crystal  space group  system  theory  remark  result  observed
cubic Fe4HfTi  F-43m  -  DFT (PBEsol)  doubtful  density 9.662 g/cm³; mean distance to the nearest neighbour 2.524 Å; lattice constant a 6.762 Å; mean distance from the Ti site to its 16 nearest neighbours 2.834 Å  -
orthorhombic Pt5CoPdMn  Pmm2  -  DFT (PBEsol)  -  density 17.51 g/cm³; mean distance to the nearest neighbour 2.673 Å; lattice constant a 3.816 Å; lattice constant b 3.858 Å; lattice constant c 7.703 Å; mean distance from the Pt site to its 12 nearest neighbours 2.722 Å  -
fergusonite YNbO4  C2/c  -  DFT (PBE)  -  density 5.410 g/cm³; mean distance to the nearest neighbour 1.960 Å; lattice constant a 7.139 Å; lattice constant b 11.09 Å; lattice constant c 5.127 Å; β of the conventional cell 132.0 °  density = 5.57 g/cm³ (β-fergusonite, calculated from cell), a = 7.645, b = 10.999, c = 5.317 Å (structure refinement by Weitzel & Schröcke, on the paper's own axes)
PbHgF3  R3c  -  DFT (PBEsol)  -  density 8.996 g/cm³; mean distance to the nearest neighbour 2.416 Å; lattice constant a 6.656 Å; lattice constant c 13.42 Å; mean distance from the Pb site to its 6 nearest neighbours 2.455 Å  -
rhombohedral Mo6YS8  R-3  -  DFT-LDA  -  density 5.960 g/cm³; mean distance to the nearest neighbour 2.411 Å; lattice constant a 8.901 Å; lattice constant c 11.22 Å; mean distance from the Y site to its 8 nearest neighbours 2.849 Å  a = 9.08, c = 11.25 Å (rhombohedral, hexagonal axes)
columbite-type SnO2  -  -  DFT (PBEsol)  -  density 6.992 g/cm³; mean distance to the nearest neighbour 2.041 Å; lattice constant a 4.743 Å; lattice constant b 5.751 Å; lattice constant c 5.248 Å; shortest distance from Sn to another atom 2.041 Å  a = 4.714, b = 5.727, c = 5.214 Å (powder, X-ray diffraction, on the paper's own axes); SnO2 (tetragonal, P42/mnm): density = 7 g/cm³
monoclinic PtSnS4  P2/m  -  rev-vdW-DF2  -  density 5.920 g/cm³; mean distance to the nearest neighbour 2.439 Å; lattice constant a 5.424 Å; lattice constant b 3.642 Å; lattice constant c 6.278 Å; β of the conventional cell 90.84 °  -
rhombohedral Ta2Li2O3Te3  R3  -  DFT (PBEsol)  -  density 7.279 g/cm³; mean distance to the nearest neighbour 2.257 Å; lattice constant a 5.983 Å; lattice constant c 17.80 Å; mean distance from the Ta site to its 3 nearest neighbours 1.990 Å  -
hexagonal HfSi2C3  P63mc  -  DFT (PBEsol)  -  density 6.225 g/cm³; mean distance to the nearest neighbour 1.933 Å; lattice constant a 3.208 Å; lattice constant c 16.20 Å; mean distance from the Hf site to its 4 nearest neighbours 2.109 Å  -
trigonal AlGaScN3  P3m1  -  DFT-LDA  -  density 5.390 g/cm³; mean distance to the nearest neighbour 2.089 Å; lattice constant a 2.999 Å; lattice constant c 7.262 Å; mean distance from the Ga site to its 6 nearest neighbours 2.108 Å  -
TiFe2Pd  P4mm  -  DFT (PBE)  -  density 8.068 g/cm³; mean distance to the nearest neighbour 2.567 Å; lattice constant a 3.063 Å; lattice constant c 5.835 Å; mean distance from the Fe site to its 12 nearest neighbours 2.703 Å  -
Ge2InSbTe5  P-3m1  P-3m1 order with 33% unlike pairs  rev-vdW-DF2  -  density 6.308 g/cm³; mean distance to the nearest neighbour 2.932 Å; lattice constant a 4.239 Å; lattice constant c 34.50 Å  Ge2InSbTe5 (trigonal, P-3m1): density = 6.4356 g/cm³ (X-ray density from lattice parameters)
Li2PdSb  F-43m  -  DFT (PBEsol)  -  density 6.447 g/cm³; mean distance to the nearest neighbour 2.726 Å; lattice constant a 6.294 Å; mean distance from the Sb site to its 8 nearest neighbours 2.726 Å  -
zinc-blende AlSb  -  +0.8% uniaxial strain along [110]  DFT (PBE)  -  density 4.092 g/cm³; mean distance to the nearest neighbour 2.693 Å; shortest distance from Sb to its first shell of neighbours 2.693 Å; longest distance from Sb to its first shell of neighbours 2.699 Å; mean transverse strain -0.196 %  unstrained AlSb (F-43m): density = 4.18 g/cm³ (solid at its melting point)
BaCdF4  R-3m  -  DFT (PBEsol)  -  density 5.596 g/cm³; mean distance to the nearest neighbour 2.381 Å; lattice constant a 4.125 Å; mean distance from the Cd site to its 8 nearest neighbours 2.412 Å  -
trigonal NbReTe4  P3m1  -  rev-vdW-DF2  -  density 8.422 g/cm³; mean distance to the nearest neighbour 2.759 Å; lattice constant a 3.655 Å; lattice constant c 13.46 Å; mean distance from the Nb site to its 6 nearest neighbours 2.803 Å  -
zinc-blende SiGe  -  +2.4% biaxial strain in the (110) plane  DFT (PBE)  -  density 3.642 g/cm³; mean distance to the nearest neighbour 2.447 Å; shortest distance from Si to its first shell of neighbours 2.447 Å; longest distance from Si to its first shell of neighbours 2.477 Å; strain normal to the (110) plane -0.918 %  -
HfWZr2S8  C2/m  -  DFT (PBE)  -  density 5.015 g/cm³; mean distance to the nearest neighbour 2.491 Å; lattice constant a 12.08 Å; lattice constant b 7.384 Å; lattice constant c 7.060 Å; β of the conventional cell 122.6 °  -
Pb2TiSnO6  Fm-3m  -  DFT (PBE)  -  density 8.478 g/cm³; mean distance to the nearest neighbour 2.162 Å; lattice constant a 8.095 Å; mean distance from the Pb site to its 12 nearest neighbours 2.862 Å  -
rhombohedral GaSb  R-3m  -  DFT (PBEsol)  -  density 5.516 g/cm³; mean distance to the nearest neighbour 2.558 Å; lattice constant a 4.330 Å; lattice constant c 21.30 Å; mean distance from the Sb site to its 4 nearest neighbours 2.702 Å  GaSb (F-43m): density = 5.61 g/cm³ (300 K)
Pt8In2P  P4/mmm  -  DFT (PBE)  -  density 16.86 g/cm³; mean distance to the nearest neighbour 2.662 Å; lattice constant a 4.004 Å; lattice constant c 11.19 Å; mean distance from the P site to its 8 nearest neighbours 2.460 Å  a = 3.95, c = 11.02 Å (tetragonal)
SiC7  P-43m  -  DFT (PBE)  -  density 3.368 g/cm³; mean distance to the nearest neighbour 1.634 Å; lattice constant a 3.810 Å; mean distance from the C site to its 4 nearest neighbours 1.637 Å  -
rhombohedral NiMo  R-3m  -  DFT (PBEsol)  -  density 9.854 g/cm³; mean distance to the nearest neighbour 2.640 Å; lattice constant a 2.640 Å; lattice constant c 12.95 Å; mean distance from the Ni site to its 12 nearest neighbours 2.641 Å  -
orthorhombic Sn2Ni3Pd3  Pmm2  -  DFT (PBEsol)  -  density 10.71 g/cm³; mean distance to the nearest neighbour 2.627 Å; lattice constant a 4.415 Å; lattice constant b 5.564 Å; lattice constant c 4.626 Å; mean distance from the Ni site to its 12 nearest neighbours 2.707 Å  -
orthorhombic VMnCoS4  Imma  -  DFT (PBE)  -  density 4.067 g/cm³; mean distance to the nearest neighbour 2.310 Å; lattice constant a 6.952 Å; lattice constant b 7.014 Å; lattice constant c 9.817 Å; mean distance from the V site to its 4 nearest neighbours 2.284 Å  -
orthorhombic Sn2AuAg5  Amm2  -  DFT (PBEsol)  -  density 11.10 g/cm³; mean distance to the nearest neighbour 2.902 Å; lattice constant a 4.740 Å; lattice constant b 5.939 Å; lattice constant c 10.35 Å; mean distance from the Ag site to its 12 nearest neighbours 2.950 Å  -
hexagonal HgPb5S6  P-6m2  -  DFT (PBEsol)  -  density 6.540 g/cm³; mean distance to the nearest neighbour 2.771 Å; lattice constant a 4.920 Å; lattice constant c 17.31 Å; mean distance from the Pb site to its 4 nearest neighbours 2.846 Å  -
hexagonal GaHf  P-6m2  -  DFT (PBEsol)  -  density 11.00 g/cm³; mean distance to the nearest neighbour 2.900 Å; lattice constant a 3.070 Å; lattice constant c 4.591 Å; mean distance from the Ga site to its 12 nearest neighbours 2.985 Å  -
trigonal Sr2K2Si2O7  P-3  -  DFT (PBE)  -  density 3.021 g/cm³; mean distance to the nearest neighbour 1.911 Å; lattice constant a 5.778 Å; lattice constant c 8.014 Å; mean distance from the Sr site to its 3 nearest neighbours 2.337 Å  -
cubic WO3  -  +0.75% biaxial strain in the (001) plane  DFT (PBEsol)  -  density 6.945 g/cm³; mean distance to the nearest neighbour 1.904 Å; shortest distance from O to its first shell of neighbours 1.896 Å; longest distance from O to its first shell of neighbours 1.912 Å; strain normal to the (001) plane -0.104 %  unstrained WO3 (P21/c): density = 7.16 g/cm³ (crystalline, approximate)
Au4C3  R-3m  -  DFT-LDA  -  density 14.21 g/cm³; mean distance to the nearest neighbour 2.077 Å; lattice constant a 3.185 Å; lattice constant c 32.87 Å; mean distance from the Au site to its 4 nearest neighbours 2.251 Å  -
monoclinic W4S5Se3  Pm  Pm order with 45% unlike pairs  PBE+D3(BJ)  -  density 8.526 g/cm³; mean distance to the nearest neighbour 2.438 Å; lattice constant a 5.538 Å; lattice constant b 3.201 Å; lattice constant c 12.44 Å; β of the conventional cell 90.47 °  -